First-principles data

We ran r2SCAN on alpha-quartz-type GaAsO4 [P3121, #152] and found that its unit cell dimension a is 4.999 angstrom and its c lattice constant is 11.439 angstrom. As measured, GaAsO4 (P3121) has a = 4.986, c = 11.375 Å (173 K, diffraction).
We ran SCAN on K2SiO3 [P21/c] and found that its theoretical bandgap is 4.52 eV.
When Magnéli phase V4O7 is calculated with B3LYP, the theoretical bandgap is 2.30 eV. Experiment gives it a band gap of 0.15 eV.
When IrO2 [P42/mnm] is calculated with MS2, the E_form is -0.77 eV/atom. Experimentally, IrO2 (P42/mnm) has a formation enthalpy of -57.7 kcal/mol (TiO2 type, 298 K).
We ran revPBE+D3 on In2Ag2GeSe6 [Cc, #9] and found that its unit cell dimension a is 12.609 angstrom, its unit-cell edge length b is 7.415 angstrom, its c lattice constant is 12.588 angstrom and its β is 110.33 degrees. Experiment gives it a = 12.692, b = 7.492, c = 12.644 Å (on the paper's own axes).
We ran rVV10 on CsCl-type AgLa [Pm-3m, #221] and found that its E_form is -0.28 eV/atom.
When YK3F6 [P21/c, #14] is calculated with revPBE+D3, the top Γ-point phonon frequency ν_max with the long-range dipole-dipole (LO-TO) correction is 445 cm-1.
We ran B3LYP on B6P [R-3m, #166] and found that its theoretical smallest direct gap is 4.09 eV.
When perovskite TaKO3 is calculated with PBE+D3, the polycrystalline shear modulus G is 127 GPa, the Young's modulus (isotropic average) is 312 GPa, the ν_iso is 0.233, the elastic stiffness c11 is 436 GPa, the elastic stiffness c12 is 74.6 GPa and the elastic stiffness c13 is 74.6 GPa. When TaKO3 (Pm-3m) is measured, the shear modulus is 124 GPa, the Young's modulus is 316 GPa, the Poisson's ratio is 0.27, the C11 is 434.4 GPa (cubic perovskite, single crystal, Brillouin scattering) and the C12 is 102.7 GPa (cubic perovskite, single crystal, Brillouin scattering).
When Ca2Ge [Pnma] (on the r2SCAN structure) is calculated with r2SCANh, the theoretical bandgap is 0.96 eV.
When B2 ZrRu [Pm-3m] is calculated with PET-MAD (a learned potential that was trained on r2SCAN), at its own relaxed structure and not DFT's, the E_form is -0.73 eV/atom. As measured, ZrRu (Pm-3m) has a formation enthalpy of -137 kJ/mol (calorimetry).
We ran r2SCANh on CsErZnSe3 [Cmcm] and found that its E_form is -1.71 eV/atom.
When ZnErCsTe3 [Cmcm, #63] is calculated with MS2, the unit cell dimension a is 4.353 angstrom, the unit-cell edge length b is 17.127 angstrom and the c lattice constant is 11.507 angstrom. When ZnErCsTe3 (Cmcm) is measured, a = 4.36, b = 16.706, c = 11.534 Å (153 K, diffraction, on the paper's own axes).
When LiNiPO4 [Pnma] is calculated with HSE06 (remark: without LO-TO splitting), the ω_max(Γ) is 1159 cm-1.
We ran LDA on CsCl-type TlI and found that its TO phonon wavenumber at the Brillouin zone centre is 36.7 cm-1. When it is measured, the zone-centre TO phonon is 52 cm⁻¹ (CsCl type).
We ran r2SCAN0 on chalcopyrite SnCdP2 (based on the r²SCAN-rVV10 crystal structure) and found that its theoretical bandgap is 2.03 eV. In the lab, it shows a band gap of 1.2 eV.
When orthorhombic SiSe2 is calculated with HSE06, the E_form is -0.54 eV/atom. As measured, SiSe2 (Ibam) has a formation enthalpy of -180 kJ/mol (298 K, thermochemical tables).
When Cr2Ca3Si3O12 [Ia-3d, #230] is calculated with PBE+U, the elastic stiffness c33 is 274 GPa, the elastic stiffness c44 is 76.5 GPa and the elastic stiffness c66 is 76.5 GPa. Experimentally, it has a C44 of 84 GPa (uvarovite, garnet, single crystal, 298 K).
When half-Heusler HfPdSn [F-43m] is calculated with revPBE+D3, the unit cell dimension a is 6.280 angstrom. Measurements on it find a = 6.299 Å (diffraction).
When rock salt LiCl [Fm-3m, #225] is calculated with r2SCAN+D4, the TO phonon wavenumber at the Brillouin zone centre is 200 cm-1. As measured, it has a zone-centre TO phonon of 191 cm⁻¹ (table mostly at 300 K).
When rock-salt ZrN [Fm-3m] is calculated with BEEF-vdW, the E_form is -1.66 eV/atom. As measured, it has a formation enthalpy of -368.4 kJ/mol (298 K).
When half-Heusler CoZrSb [F-43m, #216] is calculated with r2SCANh, the theoretical bandgap is 1.71 eV.
We ran BEEF-vdW on InKS2 [C2/c, #15] and found that its theoretical bandgap is 2.11 eV.
When spinel Sc2CdS4 (using the r²SCAN-relaxed structure) is calculated with QSGW with the vertex, the theoretical bandgap is 2.55 eV. In the lab, it shows an optical gap of 2.3 eV (spinel, optical absorption).
When zinc-blende ZnSe [F-43m] is calculated with SCAN, the theoretical bandgap is 1.77 eV. Experiment gives it a band gap of 2.58 eV (298 K).
We ran PET-MAD, Reuss's bound at 300 K, on a structure that the potential relaxed and DFT didn't on SnTi2C MAX phase and found that its bulk elastic modulus is 113 GPa. As measured, it has a bulk modulus of 152 GPa (211 MAX phase, hexagonal, powder, 300 K, high-pressure synchrotron XRD in DAC).
We ran PBE+D3 on LaPdBi [F-43m] and found that its bulk elastic modulus is 78 GPa.
When hcp Ti is calculated with AM05, the elastic stiffness c33 is 198 GPa, the elastic stiffness c44 is 42.5 GPa and the elastic stiffness c66 is 48.0 GPa. Experimentally, it has a C33 of 180.7 GPa (single crystal), a C44 of 46.5 GPa (α (hcp), single crystal, 298 K) and a C66 of 35.2 GPa (single crystal).
We ran PBEsol on hcp Tc and found that its bulk elastic modulus is 327 GPa. As measured, it has a bulk modulus of 281 GPa (hcp, polycrystal, 298 K).
We ran PBE+D3 on B2 AuTm and found that its cell volume per atom is 21.6 Å^3/atom. As measured, it has a volume of 21.80 Å³/atom (diffraction).
We ran r2SCAN on fluorite-type SrCl2 [Fm-3m, #225] and found that its bulk elastic modulus is 38 GPa. In the lab, it shows a bulk modulus of 36.2 GPa.
We ran PBE+D3 on Ruddlesden-Popper TiSr2O4 (remark: the highest of several in any direction) and found that its longitudinal optical phonon frequency at the Γ point is 718 cm-1.